Crystal	Symmetry	Case	observed	Functional	Remark	Top optical phonon [cm-1]
γ-H4NBr	P4/nmm	+1.5% uniaxial strain along [100]	unstrained H4NBr (phase II, disordered cubic (CsCl type), P-43m): highest zone-centre phonon = 3135 cm⁻¹ (single crystal, 300 K, F2 N-H stretch (nu3), highest Raman-active fundamental, Raman scattering)	PBEsol+D3	without LO-TO splitting	3088
cubic ScN	-	-	ScN (Fm-3m): highest zone-centre phonon = 340.7 cm⁻¹ (film, spectroscopic ellipsometry)	PBEsol	without LO-TO splitting	304
AgCu	Pmmn, #59	-	-	HSE06	without LO-TO splitting	187
CuBa$_2$O$_2$F	R$\bar{3}$m, #166	-	-	vdW-DF-cx	without LO-TO splitting	621
ScLiZnAl	F-43m	-	-	r2SCAN	without LO-TO splitting	410
Ga$_4$BP$_4$Sb	R3m, #160	at 3 gigapascals	-	PBEsol	without LO-TO splitting	561
Al$_4$CuPtRh$_2$	R$\bar{3}$m, #166	-	-	PET-OMat-S (machine-learned potential)	without LO-TO splitting	310
Zn$_2$NiCoZr$_2$Sc$_2$	I4mm, #107	at 2 gigapascals	-	r2SCAN	without LO-TO splitting	263